{"compound": "Sr2ZnO2Cl2", "space_group": "I4/mmm", "method": "an optimally tuned hybrid (PBE-based)", "SR exact-exchange weight from optimal tuning [%]": 24.5, "spread of the Wannier function used for tuning [Å²]": 1.24}
{"compound": "Rb2Pt3Se4", "space_group": "Fmmm", "method": "PBEsol, Reuss's bound at 300 K", "PBEsol Reuss bulk modulus KR at room temperature [GPa]": 14.3}
{"compound": "TiTa4As3P2", "space_group": "P63/mmc", "method": "DFT (r2SCAN)", "cell volume per atom [Å3/atom]": 16.7}
{"compound": "La2MoO6", "space_group": "R-3", "method": "DFT (r2SCAN)", "cell volume per atom [Å3/atom]": 14.2, "measured": "La2MoO6 (I-42m): volume = 14.85 Å³/atom (diffraction)"}
{"compound": "Tl2Cu2O3", "space_group": "C2/m", "method": "r2SCAN+rVV10", "remark": "the magnetic order is undecided", "net spin moment [μB per atom]": 0.13}
{"compound": "Na(ClO4)He4", "space_group": "Amm2", "method": "PBE0", "calculated minimum direct energy gap [eV]": 9.22, "density ρ [g cm⁻³]": 1.18, "decomposition energy (negative if stable) [meV per atom]": 88}
{"compound": "rubidium tetraperoxoniobate", "space_group": "I-42m", "method": "DFT (r2SCAN)", "ΔEf [eV/atom]": -1.53}
{"compound": "dinickel orthosilicate spinel", "method": "r2SCAN+U+rVV10", "calculated minimum direct energy gap [eV]": 3.72}
{"compound": "niobium(III) iodide", "space_group": "Pmmn", "method": "r2SCAN+D4", "net spin moment [μB per atom]": 0.00}
{"compound": "HfFe2P2", "space_group": "Pnma", "method": "DFT (r2SCAN)", "shear modulus μ [GPa]": 147, "Young's modulus [GPa]": 362}
{"compound": "Na2Al2O(BO3)2", "space_group": "P312", "method": "r2SCAN+U", "cell volume per atom [Å3/atom]": 11.8, "measured": "Na2Al2O(BO3)2 (P-31c): volume = 11.78 Å³/atom (diffraction)"}
{"compound": "NiRuAsO6", "space_group": "P312", "method": "r2SCAN+U", "calculated minimum direct energy gap [eV]": 0.93}
{"compound": "Ba2AcBiO6", "space_group": "Fm-3m", "method": "DFT (r2SCAN)", "r2SCAN high-frequency relative permittivity": 4.34}
{"compound": "CuMo3Se3", "space_group": "P63/m", "method": "DFT (r2SCAN)", "density ρ [g cm⁻³]": 6.48, "decomposition energy (negative if stable) [meV per atom]": 105, "cohesion energy [eV/atom]": 4.43}
{"compound": "CaIn2Pb2", "space_group": "Cmmm", "method": "r2SCAN+rVV10", "energy released on N2 uptake [eV per molecule]": 0.97}
{"compound": "KRh2GeP", "space_group": "Pnma", "method": "r2SCAN+rVV10", "net spin moment [μB per atom]": 0.00}
{"compound": "perovskite strontium hafnium sulfide", "method": "DFT (r2SCAN)", "cell volume per atom [Å3/atom]": 23.3}
{"compound": "KMn2F6", "space_group": "Ima2", "method": "r2SCAN+U", "largest site-resolved magnetic moment [μB]": 4.13, "saturation magnetization [T]": 0.71, "FM stabilisation energy against the most favourable competing order [meV per magnetic atom]": 3.9}
{"compound": "CaHfF6", "space_group": "P-31c", "method": "DFT (r2SCAN)", "density ρ [g cm⁻³]": 4.27, "cohesion energy [eV/atom]": 5.84}
{"compound": "Rb2LuInBr6", "space_group": "P1", "method": "r2SCAN+rVV10", "density ρ [g cm⁻³]": 4.38, "decomposition energy (negative if stable) [meV per atom]": 23, "cohesion energy [eV/atom]": 3.56}
{"compound": "CrPSe3", "space_group": "P-1", "method": "r2SCAN+rVV10", "largest site-resolved magnetic moment [μB]": 2.86, "saturation magnetization [T]": 0.32, "measured": "CrPSe3 (C2/m): ordered moment = 3.2 μB (for Cr, 25 K, neutron powder diffraction)"}
{"compound": "Mg2MnO4", "space_group": "Cmmm", "method": "r2SCAN+U", "ΔEf [eV/atom]": -2.59}
{"compound": "LaZnNTe", "space_group": "P4/nmm", "method": "DFT (r2SCAN)", "remark": "the magnetic order is undecided", "largest site-resolved magnetic moment [μB]": 0.18, "saturation magnetization [T]": 0.02, "Fermi-level spin polarization magnitude [%]": 48, "FM stabilisation energy against the most favourable competing order [meV per magnetic atom]": 0.0}
{"compound": "K2CrP2", "space_group": "Ibam", "method": "DFT (r2SCAN)", "density ρ [g cm⁻³]": 2.34, "cohesion energy [eV/atom]": 2.90}
{"compound": "La3TlGe", "space_group": "P63/mmc", "method": "DFT (r2SCAN)", "density ρ [g cm⁻³]": 7.40, "cohesion energy [eV/atom]": 4.19, "D(EF) [per eV per atom]": 0.45}
{"compound": "BaAcTeF3", "space_group": "P4/nmm", "method": "r2SCAN+rVV10", "net spin moment [μB per atom]": 0.00}
{"compound": "SrPt5Te", "space_group": "P4/mmm", "method": "DFT (r2SCAN)", "bulk elastic modulus [GPa]": 141}
{"compound": "ThOsTe", "space_group": "F-43m", "method": "DFT (r2SCAN)", "density ρ [g cm⁻³]": 12.02, "cohesion energy [eV/atom]": 5.88, "D(EF) [per eV per atom]": 0.114}
{"compound": "MnRh2S4", "space_group": "Fd-3m", "method": "DFT (r2SCAN)", "calculated minimum direct energy gap [eV]": 0.95}
{"compound": "monobromosilane", "space_group": "Cmc21", "method": "r2SCAN+rVV10", "density ρ [g cm⁻³]": 2.17, "decomposition energy (negative if stable) [meV per atom]": -10, "cohesion energy [eV/atom]": 2.90}
{"compound": "AlHTe", "space_group": "P3m1", "method": "hybrid DFT (HSE06)", "calculated minimum direct energy gap [eV]": 3.89, "density ρ [g cm⁻³]": 3.01}
{"compound": "NdPd2Au", "space_group": "P4/mmm", "method": "DFT (r2SCAN)", "ΔEf [eV/atom]": -0.77}